[DFT (LDA)] KAsS2 (P-3m1): formation energy from the elements = -0.69 eV atom⁻¹
[SevenNet-l3i5 (machine-learned potential)] ordered Fe2Sb0.75As0.25 (I4mm): formation energy from the elements = 0.01 eV atom⁻¹
[DFT-PBEsol] NaBiSTe (R3m) (remark: without LO-TO splitting): highest optical phonon frequency at Γ = 200 1/cm
[DFT-PBEsol] TiNb3W2Al2 (I4mm): formation energy from the elements = -0.17 eV atom⁻¹
[DFT (LDA)] VRh (Cmmm): density of states within about 0.2 eV of the Fermi energy = 0.816 states/eV per atom, avg. Fermi velocity vF = 2.824 10⁵ m/s
[hybrid DFT (HSE06)] RbKLiAs (P21/m): formation energy from the elements = -0.50 eV atom⁻¹
[BEEF-vdW] CoCu7 (Fmmm): magnetic moment per atom = 0.00 μB per atom
[DFT-PBEsol] lithium indate (R-3m): static dielectric constant ε0 = 27.5
[HISS] MnCo3Ga4 (P4/mmm), +3% strain along [001], no Poisson relaxation: density of states within about 0.2 eV of the Fermi energy = 0.269 states/eV per atom, spin polarization near the Fermi level = -34.05 %, maximum spin magnetic moment on a single atom = 4.337 Bohr magnetons, E_strain = 3.621 meV per atom, σ (uniaxial, tension positive) = -1.450 GPa
[HSEsol] LuCo2Ge2 (I4/mmm): calculated band gap Eg = 0.00 eV
[hybrid DFT (HSE06)] body-centered cubic elemental sodium, under biaxial strain of -2.25% in the (111) plane, other dimensions fixed: calculated band gap Eg = 0.00 eV [expt.: unstrained Na (bcc, Im-3m): band gap = 0 eV (a metal, no gap)]
[DFT-PBEsol] Fe6AlGe (P4/mmm): elastic modulus C13 = 176.0 GPa, elastic modulus C33 = 249.5 GPa, elastic modulus C44 = 135.9 GPa, maximum spin magnetic moment on a single atom = 2.317 Bohr magnetons, polycrystalline Poisson's ratio ν (Hill average) = 0.325, polycrystalline longitudinal elastic wave velocity vl = 6.276 km/s
[DFT-PBEsol] V2AlC MAX phase (P63/mmc), -1.5% biaxial strain in the (11-20) plane: density of states within about 0.2 eV of the Fermi energy = 0.536 states/eV per atom, E_strain = 6.985 meV per atom, average of the two in-plane principal stresses (tension taken as positive) = -6.474 GPa
[DFT (r2SCAN)] ordered AgIn1.5Al1.5 (R32): atomic volume = 20.2 A^3/atom
[DFT (r2SCAN)] LaCu4In (F-43m): unit-cell parameter a = 7.361 Å, crystallographic density Dx = 8.458 g/cm³, average distance from each atom to its closest neighbor = 2.730 Å
[DFT-PBEsol] CuAuZnGeS4 (I-4) (remark: without LO-TO splitting): highest optical phonon frequency at Γ = 345 1/cm
[MACE-MPA-0 (machine-learned potential)] Ga2AlP2N (Imm2): elastic-constant Debye temperature TD = 455.7 K
[vdW-DF3-opt2] Hg3Bi2I2 (P-1): density of states within about 0.2 eV of the Fermi energy = 0.069 states/eV per atom
[DFT-PBEsol] scandium sesquiselenide (Fddd): formation energy from the elements = -1.73 eV atom⁻¹
[DFT (r2SCAN)] LaHS2 (P21/m), -3% strain applied along the [100] axis: atomic volume = 22.2 A^3/atom
[DFT-PBEsol] NbZn (P4/mmm): density of states within about 0.2 eV of the Fermi energy = 0.475 states/eV per atom, avg. Fermi velocity vF = 6.056 10⁵ m/s, GH = 69.89 GPa, Hill-averaged Young's modulus = 183.1 GPa, elastic modulus C11 = 252.0 GPa, elastic modulus C12 = 112.5 GPa
[MACE-MPA-0+D3(BJ) (machine-learned potential)] cubic strontium titanium trioxide: atomic volume = 12.0 A^3/atom [expt.: volume = 11.91 Å³/atom (diffraction)]
[DFT-PBEsol] SrNi2P2 (I4/mmm): bulk elastic modulus = 65 GPa
[DFT (r2SCAN)] V5Ru (Cmmm), +1.5% equibiaxial strain in (100): unit-cell parameter a = 4.150 Å, unit cell dimension b = 9.079 Å, cell length c = 4.229 Å, crystallographic density Dx = 7.415 g/cm³, average distance from each atom to its closest neighbor = 2.557 Å, minimum first-shell coordination distance d_min of V = 2.552 Å
[DFT-PBEsol] Ga2SiS (I-42d), +1% strain applied along the [100] axis: minimum optical phonon frequency ω_min at the Γ point (imaginary modes negative) = 78.35 1/cm, mean high-frequency relative permittivity = 12.10, directionally averaged long-wavelength refractive index = 3.478
[DFT-PBEsol] BaMnPF (P4/nmm): density of states within about 0.2 eV of the Fermi energy = 0.630 states/eV per atom, spin polarization near the Fermi level = -73.87 %, maximum spin magnetic moment on a single atom = 1.347 Bohr magnetons
[rigid-ion Morse (force field)] ZrSnO4 (I-4m2), +1.6% equibiaxial strain in (001): minimum optical phonon frequency ω_min at the Γ point (imaginary modes negative) = 179.2 1/cm
[hybrid DFT (HSE06)] gamma-trigermanium tetranitride (Fd-3m): atomic volume = 9.8 A^3/atom
[DFT (r2SCAN)] ilmenite-type ZnTiO3 (R-3), +1.2% biaxial strain in the (0001) plane: E_strain = 3.907 meV per atom, average of the two in-plane principal stresses (tension taken as positive) = 5.016 GPa
[hybrid DFT (HSE06)] zinc aluminum telluride (Fd-3m) (remark: doubtful: it includes the strain energy of another functional's geometry): relative total energy (P-42m phase taken as zero) = 68.26 meV per atom
[DFT (r2SCAN)] NbRu5 (P-62m): crystallographic density Dx = 11.66 g/cm³, average distance from each atom to its closest neighbor = 2.679 Å, unit-cell parameter a = 4.760 Å, cell length c = 4.341 Å, average distance from the Nb site to its 12 nearest neighbors = 2.739 Å
[DFT (LDA)] ordered In0.6Ga0.4P0.4Sb0.6 (R3m): GH = 27.07 GPa, Hill-averaged Young's modulus = 69.95 GPa, elastic modulus C11 = 92.12 GPa, elastic modulus C12 = 39.11 GPa, elastic modulus C13 = 32.96 GPa, elastic modulus C33 = 111.5 GPa